DFT (PBEsol) gives sodium yttrium bromide (space group Fm3̄m, no. 225) a volume of 34 Å³ per atom.
PET-OMat-S+D3(BJ) (machine-learned potential) predicts that Al₄TeSeS₂ (space group P3m1, no. 156) has a volume of 24 Å³ per atom.
DFT (r2SCAN) predicts that B2 PdAl has a volume of 14 Å³ per atom.
DFT-LDA predicts that Li₂LuCl₅ (space group I4/m, no. 87) (-2.25% [110] uniaxial strain) has a volume of 21 Å³ per atom.
PBE+D3(BJ) predicts that SnPtS₂Se₂ (space group P2/m, no. 10) has a volume of 22 Å³ per atom.
DFT (PBEsol) predicts that Si₄C₃Ge (space group Pm, no. 6) (ε_biax = +1% in the (001) plane) has a volume of 13 Å³ per atom.
DFT (PBE) gives Ba₄FeNiO₈ (space group Pc, no. 7) (ε_biax = +2.25% in the (001) plane) a volume of 17 Å³ per atom.
PET-MAD-S 1.6 (machine-learned potential) predicts that Bi₂S₂Te (space group I4₁md, no. 109) has a volume of 35 Å³ per atom.
DFT (PBEsol) predicts that B1 hafnium(III) nitride has a volume of 11 Å³ per atom. Experimentally, it has a volume of 11.53 Å³/atom (diffraction).
PET-MAD-S 1.6 (machine-learned potential) gives Pb4Te3Se (space group Pm-3m) (-1% uniaxial strain along [110]) a volume of 34 Å³ per atom.
MEAM (force field) gives NiCu (space group Pmma, no. 51) a volume of 11 Å³ per atom.
r2SCAN+rVV10 predicts that Hf₃ZrO₈ (space group Pmm2, no. 25) has a volume of 11 Å³ per atom.
PET-OMAD-S (machine-learned potential) gives InBiS (space group P3m1, no. 156) a volume of 25 Å³ per atom.
GFN1-xTB (tight binding) gives Bi₃Te₂Se (space group P3m1, no. 156) (ε_biax = -0.8% in the (0001) plane) a volume of 29 Å³ per atom.
DFT (PBE) gives HfTiO4 (space group R-3m) a volume of 10 Å³ per atom.
Tersoff (force field) predicts that SiGe (space group P6̄m2, no. 187) has a volume of 21 Å³ per atom.